[r2SCAN meta-GGA] Nb2CrZn (P4/mmm, #123), on the lattice of Nb2MoZn (remark: without LO-TO splitting): highest optical phonon frequency at Γ = 248 cm^-1
[r2SCAN meta-GGA] ZrGe5N8 (R-3m, #166) (remark: without LO-TO splitting): highest optical phonon frequency at Γ = 852 cm^-1
[r2SCAN meta-GGA] Sc2ZrPdPt2 (C2/c, #15), -1% biaxial strain in the (001) plane (remark: without LO-TO splitting): highest optical phonon frequency at Γ = 237 cm^-1
[PBEsol0] ZrTi2GeO8 (I-4, #82), on the lattice of Hf2ZrGeO8 (remark: without LO-TO splitting): highest optical phonon frequency at Γ = 740 cm^-1
[DFT (PBEsol)] Ir5Ru3 (P4/mmm, #123) (remark: without LO-TO splitting): highest optical phonon frequency at Γ = 243 cm^-1
[PET-MAD-S 1.6 (machine-learned potential)] BaZnO2 (P3121, #152), -3% uniaxial strain along [1-100], other dimensions held (remark: without LO-TO splitting): highest optical phonon frequency at Γ = 670 cm^-1
[PET-OMat-S (machine-learned potential)] OsSb4 (C2221, #20) (remark: without LO-TO splitting): highest optical phonon frequency at Γ = 201 cm^-1
[PET-MAD-S 1.6 (machine-learned potential)] LiZn2GaPb (I-4m2, #119), on the lattice of LiZn2GaAl (remark: without LO-TO splitting): highest optical phonon frequency at Γ = 318 cm^-1
[PET-MAD-S 1.6 (machine-learned potential)] HfAlC2 (P4/mmm), +2.4% uniaxial strain along [001] (remark: without LO-TO splitting): highest optical phonon frequency at Γ = 648 cm^-1
[SevenNet-0 (machine-learned potential)] As2TlO4F (C2/m, #12) (remark: doubtful: it relaxed to a cell whose proportions differ from the given one's by over 8%; without LO-TO splitting): highest optical phonon frequency at Γ = 575 cm^-1
[PET-OMAD-S+D3(BJ) (machine-learned potential)] SnS2 (Ibam, #72) (remark: without LO-TO splitting): highest optical phonon frequency at Γ = 397 cm^-1 [experimental value: SnS2 (P-3m1): highest zone-centre phonon 339 cm⁻¹ (single crystal, room-temperature far-infrared reflectivity)]
[r2SCAN+D3(BJ)-ATM] K2TiCl2I4 (C2/m, #12), on the lattice of K2HfCl2I4 (remark: without LO-TO splitting): highest optical phonon frequency at Γ = 360 cm^-1